Calculated properties

DFT-r2SCAN run on Ti2Cu (Cmcm, no. 63) finished: formation energy per atom = -0.1 eV/atom [experimental value: Ti2Cu (I4/mmm): formation enthalpy -24.6 kJ/mol (calorimetry)]
DFT-r2SCAN run on CaCuO(AsO4) (P212121) finished: formation energy per atom = -1.7 eV/atom
r2SCAN+rVV10 run on GdPdBi (F-43m) finished: formation energy per atom = -1.0 eV/atom
r2SCAN+rVV10 run on Rb3PmSb2Te6 (C2/m, no. 12) finished: formation energy per atom = -1.0 eV/atom
r2SCAN+U+rVV10 run on NaAgMoBr6 (P-31c, no. 163) finished: formation energy per atom = -0.8 eV/atom
DFT-r2SCAN run on RhPd2In3 (P4/mmm, no. 123) finished: formation energy per atom = -0.5 eV/atom
DFT-r2SCAN run on MgSe2O7 (P-1, no. 2) finished: formation energy per atom = -1.1 eV/atom
DFT-r2SCAN run on TbCo3B2 (P6/mmm, no. 191) finished: formation energy per atom = -0.4 eV/atom
r2SCAN+rVV10 run on Rb3Sc3SnSe8 (R-3m, no. 166) finished: formation energy per atom = -1.6 eV/atom
r2SCAN+rVV10 run on K2HgPo2 (Ibam, no. 72) finished: formation energy per atom = -0.7 eV/atom
DFT-r2SCAN run on BaRhZn2Ge (P4/mmm, no. 123) finished: formation energy per atom = -0.4 eV/atom
DFT-r2SCAN run on Y2Cr4Ga3N3 (C2/c, no. 15) finished: formation energy per atom = -0.8 eV/atom
DFT-r2SCAN run on YMg2Rh4Sn (R-3m, no. 166) finished: formation energy per atom = -0.7 eV/atom
DFT-r2SCAN run on CeY2N3 (P-3m1, no. 164) finished: formation energy per atom = -1.9 eV/atom
DFT-r2SCAN run on Ba2NbSbO6 (Pmmn) finished: formation energy per atom = -2.7 eV/atom
DFT-r2SCAN run on Zr2Nb (P4/nmm, no. 129) finished: formation energy per atom = 0.1 eV/atom
r2SCAN+rVV10 run on SrPbSn2Se4 (P2/m, no. 10) finished: formation energy per atom = -1.0 eV/atom
r2SCAN+rVV10 run on ordered ZrI2.5Cl0.5 (Amm2, no. 38) finished: formation energy per atom = -1.3 eV/atom
DFT-r2SCAN run on LaRhGeSi2 (I4mm, no. 107) finished: formation energy per atom = -0.8 eV/atom
DFT-r2SCAN run on Sc2Hf3TaN6 (C2/m) finished: formation energy per atom = -1.9 eV/atom
DFT-r2SCAN run on Li4Y3SbS8 (R-3m) finished: formation energy per atom = -1.8 eV/atom
DFT-r2SCAN run on MgAu14Sn (Amm2, no. 38) finished: formation energy per atom = -0.1 eV/atom
r2SCAN+rVV10 run on Rb2TiI2Cl4 (I4/mmm, no. 139) finished: formation energy per atom = -1.9 eV/atom
DFT-r2SCAN run on Er10Mn13C18 (I-43m, no. 217) finished: formation energy per atom = -0.4 eV/atom